Q: What does r2SCAN give for Ge2Sb2Se5 [Cm] (+0.5% uniaxial strain along [100]) (remark: doubtful: the cells may differ in a second way, such as a distortion that only some of them made, so their differences needn't come from the stated change)?
A: The volume is 26.5 Å³/atom.

Task: estimate the rVV10 result for C12F8AuN5O3 [C2, #5] (remark: doubtful).
Answer: mean electron mass 4.90 m_e

Q: What does HSE06 give for YCrO3 [Pnma] (+0.8% uniaxial strain along [100]) (remark: not the ground state)?
A: The theoretical band gap is 4.04 eV.

Q: What does r²SCAN+rVV10 give for CrNi3As2 [Ibam] (on the lattice of CrPd3As2)?
A: The net moment is 0.66 μB/atom.

Task: estimate the PBEsol result for Cd3HgSe4 [Pm] (-2.4% biaxial strain in the (100) plane).
Answer: volume 27.5 Å³/atom

Q: What does MACE-MPA-0+D3(BJ) (machine-learned potential) give for Ga3AlTeSeS2 [P1, #1] (P1 order with 0% unlike pairs)?
A: The energy of formation is -0.59 eV/atom.

Task: estimate the GW (G0W0@HSE06) result for CuAu-type copper indium sulfide.
Answer: onset of strong absorption (10 per μm) 2.397 eV, reflectance at 589 nm 23.32 %, refractive index at 589 nm 2.817, extinction coefficient at 589 nm 0.354, refractive index at 193 nm 2.536 and extinction coefficient at 193 nm 1.469
In experiments on CuInS2 (chalcopyrite, I-42d), the refractive index is 2.6.

Task: estimate the OFR2 result for GeTiO3 [P4mm, #99] (at 4 GPa) (remark: doubtful).
Answer: mean electron mass 1.09 m_e

Q: What does BLYP give for AlZnTi [P63/mmc, #194] (+1% uniaxial strain along [1-100]) (remark: doubtful)?
A: The density of states within about 0.2 eV of the Fermi level is 0.524 states/eV per atom.

Task: estimate the LDA result for Zn2Be2NaP3 [R3m, #160] (R3m order with 67% unlike pairs) (remark: doubtful: it includes the strain energy of another functional's geometry).
Answer: energy relative to the R-3m order with 67% unlike pairs -26.12 meV/atom

Task: estimate the LDA result for TiTl2BeTe4 [Fmm2, #42] (remark: doubtful: the gap is so narrow that the bands may be crossed or inverted).
Answer: theoretical band gap 0.10 eV

Task: estimate the r2SCAN result for MnLaGe [P4/nmm, #129] (-2% uniaxial strain along [001]) (remark: doubtful: it relaxed to a cell whose proportions differ from the given one's by over 8%).
Answer: density of states within about 0.2 eV of the Fermi level 0.454 states/eV per atom, spin polarisation near the Fermi level -49.83 %, largest spin moment on one atom 4.007 μB, orbital moment of the most magnetic element 0.006 μB, energy relative to the unstrained cell 1.584 meV/atom and uniaxial stress, positive in tension -1.184 GPa
Experimentally, unstrained MnLaGe (P4/nmm) has an ordered moment of 2.41 μB (for Mn, 280 K, neutron powder diffraction).

Q: What does HSE06 give for CdMgGe2P3As [P1, #1]?
A: The theoretical band gap is 1.94 eV.

Q: What does r2SCAN give for Nb2MnPt9 [P4/mmm]?
A: The net moment is 0.42 μB/atom.

Q: What does BEEF-vdW give for AuCuSc4Hf2 [Pmmm, #47] (+4.5% shear strain between [010] and [001])?
A: The theoretical band gap is 0.00 eV.

Task: estimate the SG4 result for CsCl-type InRh [Pm-3m, #221] (+1.5% biaxial strain in the (001) plane).
Answer: volume 16.4 Å³/atom
When unstrained InRh (Pm-3m) is measured, the volume is 16.32 Å³/atom (diffraction).

Q: What does MACE-MPA-0 (machine-learned potential) give for MoCrV8 [C2/m, #12]?
A: The bulk modulus is 210 GPa.

Task: estimate the r2SCAN result for PdZr4Si4 [C2/m, #12].
Answer: energy of formation -0.99 eV/atom

Task: estimate the r2SCAN result for Cu2HgSnSTe3 [Cm].
Answer: volume 27.9 Å³/atom

Q: What does PBEsol give for CuZn3S4 [P-43m, #215] (+3% uniaxial strain along [111])?
A: The theoretical band gap is 0.00 eV.

Task: estimate the PET-MAD-S 1.6 (machine-learned potential) result for Cu3IrSc4 [I4/mmm, #139] (I4/mmm order with 50% unlike pairs).
Answer: volume 16.9 Å³/atom

Task: estimate the HSE06+D3 result for Nb2Te9 [C2/c, #15].
Answer: theoretical smallest direct gap 1.066 eV

Q: What does r2SCAN give for Sb3Al2N3P2 [Cm, #8]?
A: The theoretical band gap is 0.34 eV.

Task: estimate the RS-DDH result for C4H3Cl2NS [P21/c, #14] (at 1.5 GPa).
Answer: theoretical band gap 5.37 eV